Calculated properties

compound; space group; case; method; remark; result; measured
MoTe; P63/m; (11-20) surface; DFT-r2SCAN; -; E_vac − E_F 5.11 eV; -
triclinic AgAsS₂; #2; -; DFT-PBEsol; -; incompressibility 25 GPa; -
tetragonal Zr₅Ge₃O₁₆; #81; -; DFT-PBEsol; -; enthalpy of formation -2.85 eV atom⁻¹; -
orthorhombic Cs₂TiO₃ (cesium titanium oxide); #63; (100) facet; r2SCAN+rVV10; -; VBM depth below vacuum 3.55 eV; -
Mn₂GaC MAX phase; -; -; DFT-r2SCAN; -; "mass density 7.05 g/cc; energy relative to competing phases -15 meV per atom; energy of cohesion 4.40 eV atom⁻¹; density of states at the Fermi level 0.39 per eV per atom"; density = 6.96 g/cm³ (theoretical density from lattice parameters)
HfPd; Cmcm; -; DFT-r2SCAN; -; enthalpy of formation -0.68 eV atom⁻¹; formation enthalpy = -134.8 kJ/mol (high-temperature mixing calorimetry at 1400 K)
monoclinic DyTiO₃Cl; #12; -; r2SCAN+rVV10; -; "modulus of elasticity in shear 46 GPa; Young's modulus 121 GPa"; -
trigonal PbCu₂TiS₄ (lead copper titanium sulfide); #152; -; DFT-HSE06; -; atomic volume 21.8 A^3/atom; -
Ta3Re; Fm-3m; -; DFT-PBEsol; -; atomic volume 16.6 A^3/atom; -
triclinic KMg₂RhSb₃O₁₁(OH); #2; -; DFT-HSE06; -; computed electronic band gap 3.00 eV; -
Ba10Ga4O; I222; (211) surface; r2SCAN+rVV10; -; surface formation energy 0.35 J/m^2; -
tetragonal YMnSi (yttrium manganese silicide); #129; (001) facet; DFT-r2SCAN; on (001), N next to Y, H to Si and Y; "activation barrier E_a for dissociative adsorption of NH₃(g) calculated with the r2SCAN functional 0.02 eV; E_a(NH₃* dissociation, r2SCAN) 0.95 eV; r2SCAN saddle-point energy for NH₃ dissociation 0.02 eV"; -
Hf2ZrTi2Os5Ir5Al5; C2; -; DFT-HSE06; -; "computed min. direct gap 1.13 eV; computed electronic band gap E_g with SOC included 0.90 eV"; -
MgSc2O4; Fd-3m; (210) surface; DFT-PBEsol; -; surface formation energy 1.54 J/m^2; -
tetragonal CaFeO₄ (calcium iron oxide); #141; -; r2SCAN+U; -; "maximum magnetic moment on an individual atom 1.38 μB; spontaneous magnetization 0.00 T; E(lowest non-FM order) − E(FM) -17 meV per magnetic atom"; -
monoclinic ordered ZnZr₀.₅Ti₀.₅N₂; #7; -; DFT-HSE06; -; "computed min. direct gap 2.86 eV; computed electronic band gap E_g with SOC included 2.73 eV; mass density 5.91 g/cc; energy relative to competing phases 37 meV per atom"; -